DFT results

Formula & Space group & Case & experiment & Theory & Remark & Result \\
\hline
hexagonal Ti6GaSn2 & P-62m, No. 189 & - & - & GGA-PBEsol & - & near-Fermi-level density of states (DOS, window half-width ≈ 0.2 eV) 0.828 states/eV per atom; isotropic shear modulus μ (Hill approximation) 58.56 GPa; polycrystalline Young's modulus (Hill) 151.4 GPa; elastic tensor component C11 205.6 GPa; elastic tensor component C12 89.80 GPa; elastic tensor component C13 92.89 GPa \\
hexagonal BiSeBr (bismuth selenobromide) & P6_3mc, No. 186 & +1.5% (0001) biaxial strain & - & PET-MAD-S 1.6+D3(BJ) (machine-learned potential) & - & average volume per atom 31.9 A^3/atom \\
hexagonal NiCo2Sn2 & P-6m2, No. 187 & - & - & HSE12 & not the ground state; doubtful: the run may have ended in a false, metastable or unconverged electronic or spin state & softest optical mode frequency at q = 0 (negative if unstable) -194.3 cm^-1 \\
monoclinic MgHf2 & C2/m, No. 12 & - & - & HSE & - & near-Fermi-level density of states (DOS, window half-width ≈ 0.4 eV) 0.441 states/eV per atom; maximum zone-centre vibrational frequency of the computational cell 244.1 cm^-1 \\
AsF4 & P1 & at 6 GPa & - & HSE06+D3(BJ) & - & average volume per atom 11.5 A^3/atom \\
ScIn4N5 & I4/m & - & - & GGA-PBEsol & - & average volume per atom 12.3 A^3/atom \\
ZrMo4VN6 & R3 & - & - & PBEsol+DMFT & - & computed E_gap 0.00 eV \\
tetragonal CsKS & P4_2/mmc, No. 131 & - & - & AM05 & - & formation energy -1.15 eV/atom \\
orthorhombic copper germanate & - & -1% (001) biaxial strain & - & optB86b-vdW+U & not the ground state & net magnetization 0.20 μB per atom \\
monoclinic CsHS (cesium hydrosulfide) & P2_1/m, No. 11 & - & - & r2SCAN+D4 & - & static dielectric constant 6.4 \\
LiSnN & P63mc & - & - & WC & - & computed E_gap 0.96 eV \\
orthorhombic ordered GeS0.25Se0.5Te0.25 & Cmmm, No. 65 & - & - & GGA-PBEsol & - & incompressibility 64 GPa \\
orthorhombic ordered PbSnS0.5Se1.5 & Pmm2, No. 25 & - & - & HSE & - & computed direct band gap 0.275 eV \\
monoclinic Zr3Ta6BC2 & C2/m, No. 12 & - & - & vdW-DF-cx & - & near-Fermi-level density of states (DOS, window half-width ≈ 0.4 eV) 0.590 states/eV per atom \\
triclinic Sc4La3BiO12 & P1, No. 1 & (001) in-plane biaxial strain of +2%, no out-of-plane cell relaxation & - & r²SCAN & - & softest optical mode frequency at q = 0 (negative if unstable) 42.69 cm^-1; average ε∞ 4.783; long-wavelength index of refraction (isotropic average) 2.187 \\
Ba2PtCuSb2 & P-6m2 & - & - & GGA-PBEsol & - & near-Fermi-level density of states (DOS, window half-width ≈ 0.2 eV) 0.456 states/eV per atom; isotropic shear modulus μ (Hill approximation) 27.72 GPa; polycrystalline Young's modulus (Hill) 71.70 GPa; elastic tensor component C11 116.0 GPa; elastic tensor component C12 64.74 GPa; elastic tensor component C13 28.60 GPa \\
trigonal HgGaI & P3m1, No. 156 & - & - & rev-vdW-DF2 & - & isotropic shear modulus μ (Hill approximation) 8.01 GPa; polycrystalline Young's modulus (Hill) 20.46 GPa; elastic tensor component C11 30.50 GPa; elastic tensor component C12 9.77 GPa; elastic tensor component C13 12.11 GPa \\
orthorhombic Cu2GeSe2Te & Imm2, No. 44 & - & - & GAM & - & near-Fermi-level density of states (DOS, window half-width ≈ 0.2 eV) 0.071 states/eV per atom \\
hexagonal AuPd & P-6m2, No. 187 & - & - & GGA-PBEsol & - & Debye temperature from elastic constants 236.3 K \\
Zr3Mn3Co3Si2Ge & Imm2 & - & - & GGA-PBEsol & - & incompressibility 207 GPa \\
trigonal K2SnF6 (potassium hexafluorostannate) & P-31m, No. 162 & - & - & AM05 & - & average ε∞ 1.935; long-wavelength index of refraction (isotropic average) 1.391; optical birefringence (extraordinary minus ordinary) -0.005 \\
Cu3Au-type ZnPt3 & - & - & - & r²SCAN & doubtful & near-Fermi-level density of states (DOS, window half-width ≈ 0.2 eV) 0.910 states/eV per atom; mean Fermi velocity ⟨vF⟩ 4.115 10⁵ m/s \\
tetragonal SrZr2Pt2 & I4/mmm, No. 139 & - & - & PET-OMat-S (machine-learned potential) & - & incompressibility 92 GPa \\
tetragonal Pt5SnSb & P4/mmm, No. 123 & - & - & DFT-LDA & - & formation energy -0.31 eV/atom \\
rhombohedral V2CO & R3m, No. 160 & - & - & HSEsol & - & computed E_gap 0.00 eV \\
Li2ScO6Cl & R-3 & - & - & evGW0@r2SCAN & - & computed direct band gap 5.028 eV \\
tetragonal K3VO4 (potassium orthovanadate) & I-42m, No. 121 & - & - & GGA-PBEsol & without LO-TO splitting & highest Γ-point phonon frequency 813 cm^-1 \\
GaAl2N3 & P-3m1 & -1% uniaxial strain along [11-20] & GaAl2N3 (alloy, P63mc): band gap 4.87 eV (film, optical transmittance and reflectance) & r²SCAN & - & computed direct band gap 4.774 eV \\
orthorhombic NiSi (nickel monosilicide) & Pmmn, No. 59 & - & NiSi (Pnma): volume 12.09 Å³/atom (diffraction) & GGA-PBEsol & - & average volume per atom 11.3 A^3/atom \\
Ba4As2BrI & R-3m & - & - & LAK & doubtful: it includes the strain energy of another functional's geometry & formation energy -1.82 eV/atom \\
cubic In4Ni4BiSb3 & P-43m, No. 215 & - & - & r²SCAN & - & formation energy -0.14 eV/atom \\
orthorhombic PdB & Cmcm, No. 63 & - & - & CHGNet 0.3.0 (machine-learned potential) & - & average volume per atom 10.7 A^3/atom \\